Simulation summary

[HSE06 hybrid DFT] rock-salt ScN (Fm-3m), +1.5% uniaxial strain along [111]: volume = 11 Å3/atom [expt.: unstrained ScN (Fm-3m): volume 11.46 Å³/atom (diffraction)]
[PET-OMAD-S+D3(BJ) (machine-learned potential)] Sb4Te4SeS3 (P1, #1) (remark: doubtful): ΔE_mix vs. C2/m SbTeSe and C2/m SbTeS = 3.515 meV atom⁻¹
[DFT (PBEsol)] Y2Ir3Zn (R-3m): elastic constant C33 = 288.4 GPa, elastic constant C44 = 47.16 GPa, Drude plasma energy ħω_p averaged over directions = 3.656 eV, basal-plane Drude plasma energy ħω_p = 3.463 eV, ħω_p,c = 4.014 eV, directionally averaged resistivity–mean free path product = 14.18 10⁻¹⁶ Ω m²
[rVV10] MgBi2Te4 (R-3m, #166), +1.2% shear strain between [0001] and [1-100]: frequency of the lowest Γ-point optical mode (negative values denote imaginary frequencies) = 27.75 cm^-1